DFT results

Crystal & Space group & System & experiment & Functional & Remark & Result \\
\hline
SnHfRb$_2$Cs$_6$O$_8$ & No. 4 & start: r²SCAN & - & GW (G₀W₀@r²SCAN) & - & calculated E$_g$ 4.85 eV \\
NbTaO$_5$ & No. 2 & - & - & DFT-r2SCAN & - & average volume per atom 12.0 Å³ per atom \\
lithium metaaluminate & No. 141 & - & LiAlO2 (P41212): formation enthalpy = -1190 kJ/mol (298 K, Kubaschewski's thermochemical tables) & DFT-r2SCAN & - & E$_f$ -2.94 eV atom⁻¹ \\
chalcopyrite FeAgSe$_2$ & - & temperature: 300 & - & DFT-HSE06 & - & 4-phonon scattering normalised by total scattering for heat-transporting modes at 300 K (phonon Boltzmann equation, HSE06 hybrid DFT) 29.2 %; phonon mean free path at 50% cumulative lattice thermal conductivity at 300 K (BTE, HSE06) 44.9 nm \\
Be$_5$PoTe$_4$ & No. 119 & - & - & r²SCAN+rVV10 & - & ρ$_{calc}$ 5.55 g/cm3; energy relative to competing phases 3 meV/atom; cohesion energy 3.58 eV atom⁻¹ \\
V$_4$Nb$_2$O$_9$ & No. 165 & gap: HSE06, wavelength: 633, thickness: 200 & - & r²SCAN+U with independent particles and HSE06's gap, where absorption reaches 1 per μm & by direct transitions alone, 0.05 eV above the indirect gap & photon energy at α = 1 × 10⁴ cm⁻¹ 1.41 eV \\
Ga$_8$Cu$_2$La & No. 139 & - & - & DFT-r2SCAN & - & net magnetic moment μ 0.00 μB per atom \\
Cu$_3$AgO$_2$ & No. 166 & temperature: 300 & - & r²SCAN+U & - & lattice thermal conductivity along the c axis at 300 K (BTE, r2SCAN+U) 3.26 W/(m·K) \\
ordered BeGe$_{0.5}$Si$_{0.5}$P$_2$ & No. 82 & - & - & DFT-r2SCAN & - & calculated lowest direct bandgap 1.55 eV \\
GaAlO3 & Pnma & - & - & a fit to the RPA's screening (on r²SCAN's bands) & - & inverse screening length 1.46 Å⁻¹ \\
Al$_2$BeSiN$_4$ & No. 121 & - & - & DFT-HSE06 & - & average volume per atom 9.4 Å³ per atom \\
GaZn$_2$SbO$_6$ & No. 146 & temperature: 300, bands: hse06, carriers: electrons, doping: 19 & - & AMSET (r²SCAN's bands fitted to HSE06's, with spin-orbit coupling) & - & S (AMSET, n$_e$ = 10¹⁹ cm⁻³, T = 300 K) -110 μV/K; peak n-type thermoelectric power factor S²σ at 300 K from AMSET 3.3 μW/(cm K²); AMSET power factor at 300 K and optimal electron doping along the most favourable axis 3.3 μW/(cm K²); AMSET n-type PF_best/PF_worst at 300 K and the optimal doping for the best axis 1.0; peak n-type ZT at 300 K with an assumed lattice thermal conductivity 0.09 \\
barium hafnium sulfide & No. 148 & - & - & Meep, on r²SCAN with the gap of HSE06 & - & wire grid polarizer contrast ratio at 193 nm 36.9 dB; wire grid polarizer transmission (193 nm) 23 % \\
GeSb2Te & R3m & - & - & DFT-HSE06 & - & calculated lowest direct bandgap 0.90 eV \\
ThNd$_7$B$_{48}$ & No. 221 & - & - & DFT-r2SCAN & - & E$_f$ -0.54 eV atom⁻¹ \\
In$_4$C$_6$Te$_5$ & No. 156 & temperature: 300 & - & Boltzmann equation in r²SCAN+rVV10 & without scattering by electrons & direction-averaged lattice thermal conductivity κ$_L$ at 300 K from dispersion-corrected r2SCAN 68.6 W/(m·K); lattice thermal conductivity along the least conductive direction at 300 K (BTE, r2SCAN) 0.39 W/(m·K); ratio of κ$_L$ in the most conductive direction to that in the least conductive at 300 K (Boltzmann transport, r²SCAN) 261.46 \\